Simulation summary

We ran DFT-r2SCAN on tetragonal RbPt<sub>4</sub>Si<sub>4</sub> [I4/m, #87] and found that its photon-energy span of the hyperbolic band is 0.00 eV, its chroma C* is 6, its CIE 1976 lightness (L*) is 69, its a* (CIE 1976 L*a*b*) is 1, its b* color value (+ yellow, − blue) is -6 and its smallest principal plasma frequency ħω_p is 2.98 eV.

When trigonal Hg<sub>3</sub>IrF<sub>6</sub> [P-31m, #162] is calculated with optB86b-vdW, the mean atomic volume is 16.3 Å³ per atom.

When rhombohedral YSc<sub>3</sub>(BO<sub>3</sub>)<sub>4</sub> [R32, #155] is calculated with r²SCAN+rVV10, the calculated band-gap energy is 5.15 eV.

When trigonal GaSeI [P3m1, #156] is calculated with r²SCAN+D4, the effective mass of electrons is 0.17 m_0.

We ran r²SCAN+rVV10 on monoclinic PbPt(CN)4 [P2/c, monoclinic] and found that its frequency of the lowest-lying optic mode at the zone centre is 25 cm-1 and its highest Γ-point phonon frequency including LO–TO splitting is 2226 cm-1.

We ran r²SCAN+rVV10 on cubic Mg<sub>3</sub>AsCl<sub>3</sub> [Pm-3m, #221] and found that its formation energy is -1.66 eV/atom.

We ran PET-OMAD, Reuss's bound at 300 K (on a structure that the potential relaxed and DFT didn't) on half-Heusler ZrIrSb and found that its Reuss bulk modulus at 300 K from a machine-learning interatomic potential is 145 GPa.

When monoclinic Nb<sub>2</sub>O<sub>3</sub>Br<sub>4</sub> [C2, #5] is calculated with DFT-HSE06, the calculated band-gap energy is 2.87 eV.

We ran PBEsol, quasi-harmonic to first order on hexagonal Zr<sub>5</sub>AlPb<sub>3</sub> [P6<sub>3</sub>/mcm, #193] and found that its linear thermal expansivity α averaged from 300 K to 1000 K using the PBEsol functional is 10.2 ppm/°C, its direction-averaged linear CTE at 300 K from PBEsol is 9.7 ppm/°C, its thermodynamic Gruneisen parameter γ<sub>th</sub> from PBEsol at T = 300 K is 1.69 and its PBEsol thermal pressure coefficient at 300 K is 3.12 MPa/K.

When trigonal MgSb<sub>2</sub>Te<sub>3</sub>I<sub>2</sub> [P-3m1, #164] is calculated with r²SCAN+rVV10, the mean atomic volume is 34.1 Å³ per atom.

We ran optB86b-vdW on monoclinic barium iodate [Cm, #8] and found that its net magnetization is 0.00 μB/atom.

We ran DFT-PBEsol on hexagonal dimolybdenum nitride [P6<sub>3</sub>/mmc, #194] and found that its mean atomic volume is 11.8 Å³ per atom. When Mo2N (I41/amd) is measured, the volume is 11.76 Å³/atom (diffraction).

When monoclinic HfZrBr<sub>4</sub>Cl<sub>2</sub> [C2/m, #12] (wavelength: 633, thickness: 10) is calculated with r²SCAN+rVV10, the reflectance (633 nm) is 36 %, the plasmonic FOM (−Re ε/Im ε) at 633 nm is 0.00, the CIE 1976 lightness (L*) is 54, the a* (CIE 1976 L*a*b*) is 20, the b* color value (+ yellow, − blue) is 28 and the chroma C* is 35.

When monoclinic Ba<sub>2</sub>Cu<sub>2</sub>HfSe<sub>5</sub> [C2/m, #12] is calculated with DFT-r2SCAN, the optical permittivity ε<sub>opt</sub> is 8.59.

We ran DFT-HSE06 on orthorhombic Ge<sub>2</sub>SeSF<sub>4</sub> [Imm2, #44] and found that its calculated band-gap energy is 0.58 eV.

When orthorhombic La<sub>3</sub>YI<sub>2</sub>O<sub>12</sub>Cl<sub>2</sub> [P2<sub>1</sub>2<sub>1</sub>2, #18] is calculated with DFT-r2SCAN, the net magnetization is 0.00 μB/atom.